Calculated properties

1. Al3Ni2Co2Hf (P-4m2): PBEsol atomic volume 13 Å³ per atom
2. RhV (P4/mmm), at 9 GPa: r²SCAN atomic volume 13 Å³ per atom; vs experiment: RhV (P4/mmm) at ambient pressure: volume 13.58 Å³/atom (diffraction)
3. CdZnAg2Pd4 (P4/mmm): HSE06 atomic volume 16 Å³ per atom
4. VAgO3 (R-3): PET-MAD-S 1.6 (machine-learned potential) atomic volume 12 Å³ per atom; vs experiment: VAgO3 (C2/c): volume 14.08 Å³/atom (diffraction)
5. CuSbF6 (Fm-3m): r²SCAN unit-cell parameter a 8.048 Å, ρ 3.814 g/cm^3
6. Bi2SrS4 (Cmcm): MACE-MPA-0+D3(BJ) (machine-learned potential) (remark: without LO-TO splitting) highest optical phonon frequency at Γ 321 cm⁻¹
7. C4H9NO4Se (Pc): B3PW91 computed E_gap 5.5 eV
8. In2MgP2 (P6_3/mmc): PET-OMAD-S (machine-learned potential) atomic volume 22 Å³ per atom
9. KO2Cl (Cmcm): PBEsol formation energy -0.8 eV/atom
10. HgZn4Se2Te3 (R3m): HSE06 computed E_gap 0.7 eV
11. C3H12AlN (R3m): CAM-B3LYP computed min. direct gap 9.984 eV
12. Co2Mg2Si (P4/mbm): PBEsol bulk modulus 120 GPa